Computed values

Calculations on Fe2CoPd2 (#107) with PET-OMat-S (machine-learned potential) (remark: without LO-TO splitting) yield a highest-frequency Γ mode without LO–TO splitting of 257 1/cm.
Calculations on antiperovskite Ca3SnO (#221) with MACE-MPA-0 (machine-learned potential) yield a volume of 23 Å3/atom. Experiment gives Ca3SnO (Pm-3m) a volume of 22.59 Å³/atom (diffraction).
Calculations on Sn2Ge3Si3 (#6) with PET-OMAD-S (machine-learned potential) (remark: without LO-TO splitting) yield a highest-frequency Γ mode without LO–TO splitting of 416 1/cm.
Calculations on Ca3Ga8 (Immm) with rev-vdW-DF2 yield a calculated electronic band gap of 0.0 eV.
Calculations on W3Mo (#10) (uniaxially strained by -0.75% along [100]) with DFT (LDA) yield a volume of 15 Å3/atom.
Calculations on LaYAl2O6 (#155) with MACE-MPA-0 (machine-learned potential) yield a formation energy per atom of -3.4 eV/atom.
With HSE06@PBE, we obtain for Zn3Sb2S2Cl8 (#12) a calculated electronic band gap of 3.6 eV.
Calculations on SiGeO4 (#1) (P1 configuration, 62% heteroatomic pairs) with DFT-PBEsol yield a ρ of 2.905 g cm⁻³, an average nearest-neighbor distance of 1.659 Å, a lattice parameter along the a axis of 5.141 Å, a lattice parameter b of 8.715 Å and a cell parameter along the c axis of 9.665 Å.
Calculations on Mn2GaAl2Ge (#99) ((001) biaxial strain, ε = +0.8%) with DFT-PBE yield an average DOS within approximately ±0.2 eV of the Fermi level of 0.313 states/eV per atom, a spin polarisation near the Fermi level of -9.04 %, a largest atomic spin magnetic moment of 1.995 μ_B, a strain energy of 1.313 meV/atom and a direction-averaged in-plane stress σ_ip (positive for tension) of 1.795 GPa.
Calculations on an isolated sheet of GaSe (gallium monoselenide) (biaxial strain ε_∥ = +2.4%) with DFT (r2SCAN) yield an EA of 4.1 eV.
Calculations on VSSe (P3m1) (on the lattice of SnSSe) with DFT (LDA) yield an average DOS within approximately ±0.2 eV of the Fermi level of 1.197 states/eV per atom, a spin polarisation near the Fermi level of 86.24 % and a largest atomic spin magnetic moment of 1.481 μ_B.
With DFT-PBEsol, we obtain for LuIn2Ga (#123) a volume of 21 Å3/atom.